DFT results

formula; theory; volume per atom [Å³ per atom]; expt.
L21 GaVMn₂; MS2; 12.1; volume 14.15 Å³/atom (diffraction)